When unstrained Y2O3 (Ia-3) is measured, the volume is 14.81 Å³/atom (diffraction). At the DFT-r2SCAN level, A-type yttrium oxide ((0001) plane strained biaxially by +2.4%) shows an average volume per atom of 13.8 Å^3/atom.